r2SCAN run on Cu₄GaSn [Cmcm, No. 63], Mössbauer hyperfine parameters of 119Sn finished: isomer shift (IS) at the Sn site relative to CaSnO₃ or SnO₂ = 1.98 mm/s, ΔEQ(Sn) = 1.22 mm/s, zz component of the Sn electric-field-gradient tensor in its principal axis system = -14.7 ×10²¹ V/m², EFG asymmetry (Sn) = 0.15
r2SCAN run on Bi3Ni18AsS16 [I4/mmm] finished: ⟨q_Bader⟩(Bi) = 0.84 e, ⟨q_Bader⟩(Ni) = 0.45 e, ⟨q_Bader⟩(As) = -0.20 e, ⟨q_Bader⟩(S) = -0.65 e
r2SCAN run on Sr₂Zn₆Si₃ [P6̄2m, No. 189] finished: color coordinate L* = 77, CIE a* = 1, b* = -5, C*ab = 5
HSE06 run on CsLaP₄O₁₂ [P2₁, No. 4] finished: calculated band-gap energy = 7.18 eV
r2SCAN run on Y₅MgAu₄ [P4/mmm, No. 123] finished: width of the energy range where the principal components of Re ε differ in sign = 0.00 eV, mean imaginary dielectric constant ε₂ due to interband transitions at wavelengths of 800 to 2500 nm = 30
r2SCAN+U run on ilmenite CoTiO₃ finished: volume = 10.3 Å³/atom; vs measured: volume 10.31 Å³/atom (diffraction)
r2SCAN run on LaCu₄Zn [F4̄3m, No. 216] finished: La 5d orbital occupancy per atom = 3.0, band center ε_5d − EF of occupied La states = -2.86 eV, La 4f orbital occupancy per atom = 0.2, band center ε_4f − EF of occupied La states = -2.02 eV, Cu 3d orbital occupancy per atom = 9.7, band center ε_3d − EF of occupied Cu states = -3.14 eV
r2SCAN run on Mg₂Ru₅GeB₂ [P4/mbm, No. 127] finished: ⟨q_Bader⟩(Mg) = 1.63 e, ⟨q_Bader⟩(Ru) = -0.56 e, ⟨q_Bader⟩(Ge) = 0.12 e, ⟨q_Bader⟩(B) = -0.29 e